{"compound": "orthorhombic NbZrHfN₃", "space_group": "Imm2", "system": "+0.75% isotropic strain within the (100) plane", "method": "MS2", "electronic DOS in a window of about ±0.2 eV centered on the Fermi energy [states/eV per atom]": 0.332}
{"compound": "α-Ti", "method": "LDA", "remark": "without LO-TO splitting", "maximum zone-center phonon frequency (no LO-TO splitting) [cm^-1]": 203}
{"compound": "monoclinic SnCs₂GeCl₆", "space_group": "Pm", "method": "r2SCAN", "volumetric mass density [g/cm³]": 3.137, "average nearest-neighbour interatomic distance [Å]": 2.636, "a-axis lattice constant [Å]": 6.085, "b [Å]": 7.206, "unit-cell edge length c [Å]": 8.424, "β angle of the conventional unit cell [degrees]": 106.3}
{"compound": "orthorhombic CSi₇", "space_group": "Amm2", "system": "-1.2% isotropic strain within the (100) plane", "method": "MEAM (force field)", "V/N [A^3/atom]": 17.4}
{"compound": "cubic Hf₂BiLiO₆", "space_group": "Fm3̄m", "method": "r2SCAN", "V/N [A^3/atom]": 13.4}
{"compound": "trigonal ScYF₆", "space_group": "P3̄m1", "method": "SevenNet-l3i5+D3(BJ) (machine-learned potential)", "V/N [A^3/atom]": 13.5}
{"compound": "rhombohedral InYN₂", "space_group": "R3̄m", "system": "cell parameters taken from ScInN₂", "method": "WC", "CBM effective mass [m_e]": 0.34}
{"compound": "monoclinic CuRbH₂O₂", "space_group": "C2", "method": "HSE06", "computed band gap [eV]": 4.08}
{"compound": "monoclinic HfS₃", "space_group": "P2₁/m", "system": "+1.5% isotropic strain within the (001) plane", "method": "r²SCAN+rVV10", "CBM effective mass [m_e]": 0.66}
{"compound": "GaAl4As5", "space_group": "I-4", "method": "PET-OMAD-S+D3(BJ) (machine-learned potential)", "bulk elastic modulus [GPa]": 72}
{"compound": "C54-TiSi₂", "system": "-1% isotropic strain within the (001) plane", "method": "BLYP", "electronic DOS in a window of about ±0.2 eV centered on the Fermi energy [states/eV per atom]": 0.390, "strain-induced change in total energy [meV/atom]": 2.529, "mean biaxial stress (tension positive) [GPa]": -2.661}
{"compound": "monoclinic NiTiGeSi", "space_group": "Pm", "system": "-0.8% isotropic strain within the (001) plane", "method": "PBE", "computed band gap [eV]": 0.00}
{"compound": "TiPtSi", "space_group": "F-43m", "method": "PBE+SOC", "V/N [A^3/atom]": 17.1}
{"compound": "cubic Li₂RbSb", "space_group": "Fm3̄m", "method": "MACE-MPA-0 (machine-learned potential)", "enthalpy of formation [eV/atom]": -0.41}
{"compound": "C36 TiCo2", "space_group": "P63/mmc", "system": "-2% uniaxial strain along [0001]", "method": "PBEsol", "V/N [A^3/atom]": 11.6, "lab value": "unstrained TiCo2 (Fd-3m): volume 12.55 Å³/atom (diffraction)"}
{"compound": "rhombohedral RuLaSr₂O₆", "space_group": "R3̄", "system": "+3% isotropic strain within the (112̄0) plane", "method": "PBE0@PBE", "computed band gap [eV]": 3.05}